Ge3S2Te4 (P3m1, #156), at a pressure of 4 GPa by PBEsol -> density of states within about 0.2 eV of the Fermi level 0.580 states/eV per atom
CaK2I4 (calcium potassium iodide) (C2/m, #12), lattice fixed to that of CaTl2I4 by GW (G0W0@r2SCAN) -> calculated band gap 6.2 eV
Cd6S2SeTe3 (Cm, #8) by r2SCAN -> shortest distance from Te to its first shell of neighbours 2.787 Å, longest distance from Te to its first shell of neighbours 2.870 Å
ordered Ba0.5Ca1.5Rh3Cu (R3m, #160), -3.6% [0001] uniaxial strain by HSE12s -> density of states within about 0.4 eV of the Fermi level 0.549 states/eV per atom, energy relative to the unstrained cell 9.596 meV/atom, uniaxial stress, positive in tension -4.781 GPa
CrMn2Al5 intermetallic (I4/mmm, #139) by PBEsol+DMFT -> largest lasting moment of a d shell in the paramagnet 2.138 μB, largest instantaneous moment of a d shell 2.725 μB
GaSbSe (Cm, #8), at a pressure of 4 GPa by HSE06 -> calculated band gap 1.3 eV
CoNi4Cu3 (P2/m), -1% biaxial strain in the (001) plane by WC -> density of states within about 0.2 eV of the Fermi level 1.111 states/eV per atom, spin polarisation near the Fermi level -60.74 %, largest spin moment on one atom 1.706 μB
lanthanum vanadite (LaVO3) (Imma, #74) by PBEsol -> volume 12 Å³/atom; vs lab value: LaVO3 (Pnma): volume 12.11 Å³/atom (diffraction)
Ba2ScMoO6 (barium scandium molybdenum oxide) (Fm-3m, #225) by r2SCAN -> reflectance at 589 nm 9.763 %, refractive index at 589 nm 1.909, extinction coefficient at 589 nm 0.022, refractive index at 193 nm 2.670, extinction coefficient at 193 nm 0.622
Ga5NAs3P (R3m, #160) by r2SCAN -> density 5.152 g/cm³, mean distance to the nearest neighbour 2.280 Å, lattice constant a 3.837 Å, lattice constant c 46.91 Å, mean distance from the P site to its 4 nearest neighbours 2.353 Å
lead titanium oxide (PbTiO3) (Amm2, #38) by PBEsol -> formation energy -2.4 eV/atom; vs lab value: PbTiO3 (distorted CaTiO3 type, P4mm): formation enthalpy -286.5 kcal/mol (298 K)
Li7TaO6 (lithium tantalum oxide) (R3, #146) by evGW0@r2SCAN -> calculated band gap 7.4 eV